DFT results

Within DFT-PBEsol, Sr3PCl3 (Pm-3m) is found to have a directional harmonic mean hole mass ⟨1/mh*⟩⁻¹ of 0.388 mₑ, a Hill shear modulus of 23.55 GPa, a Hill-averaged Young's modulus of 58.33 GPa, a C11 of 91.04 GPa and a C12 of 10.30 GPa.

chalcopyrite zinc germanium phosphide (I-42d, #122) (+1% biaxial strain parallel to (110)) was studied in DFT-r2SCAN, where its a-axis lattice constant equals 5.461 Å, its c-axis lattice parameter equals 10.84 Å, its crystal density equals 4.110 g/cm3, its mean nearest-neighbour distance equals 2.346 Å, its minimum first-shell coordination distance d_min of Zn equals 2.366 Å and its d_max from Zn to its first coordination shell equals 2.379 Å. Experimentally, unstrained ZnGeP2 (chalcopyrite, I-42d) has a = 5.465, c = 10.708 Å (single crystal) and a density of 4.17 g/cm³.

PtRhW (P4/nmm, #129) was studied in DFT-HSE06 (remark: without LO-TO splitting), where its highest optical phonon frequency at Γ equals 251 cm-1.

Within DFT-HSE06, As7BGa6 (R3m, #160) (fixed Al6BAs7 cell) is found to have a calculated smallest direct gap of 0.595 eV.

Within DFT-r2SCAN, Si (Ia-3) (+1.5% uniaxial strain along [001]) is found to have a volume of 18.5 Å^3/atom. Experiment gives unstrained Si (Ia-3) a volume of 18.26 Å³/atom (diffraction).

Ca2MoO5 (C2, #5) was studied in HSEsol, where its electron effective mass equals 2.87 mₑ.

cesium hexafluoroiodate(V) (CsIF6) (R-3, #148) was studied in DFT-PBEsol (remark: doubtful), where its directional harmonic mean hole mass ⟨1/mh*⟩⁻¹ equals 3.970 mₑ.

Within PET-OMat-S (machine-learned potential), C2NY2Zr (C2/m, #12) is found to have a polycrystalline transverse sound velocity of 4.087 km s⁻¹ and a Debye temperature derived from elastic moduli of 551.4 K.

Ag3CuCl4 (I-42m) was studied in DFT-HSE06, where its lowest optical-branch frequency at the BZ center (negative for an imaginary mode) equals 28.34 cm-1.

Within DFT-HSE06, Cs2KLaI6 (Fm-3m) is found to have a volume of 55.3 Å^3/atom.

W2SnP (P4mm) was studied in PET-OMAD-S (machine-learned potential), where its Hill shear modulus equals 106.0 GPa, its Hill-averaged Young's modulus equals 261.9 GPa, its C11 equals 288.6 GPa, its C12 equals 153.3 GPa, its C13 equals 93.26 GPa and its C33 equals 246.2 GPa.

Al3CaGe (Cm, #8) was studied in vdW-DF-cx (remark: doubtful: it includes the strain energy of another functional's geometry), where its E_f equals -0.27 eV per atom.

Within r²SCAN+D3(BJ)-ATM, KSrRhH6 (F-43m) (remark: without LO-TO splitting) is found to have a highest optical phonon frequency at Γ of 1906 cm-1.

L12 zirconium trialuminide (at 3 GPa) was studied in EAM (force field) (remark: without LO-TO splitting), where its highest optical phonon frequency at Γ equals 283 cm-1.

AgCd2Ga (R3m) was studied in SOGGA, where its E_f equals -0.01 eV per atom.

I5In4K (I4/m, #87) was studied in WC (remark: doubtful: it includes the strain energy of another functional's geometry), where its E_f equals -0.73 eV per atom.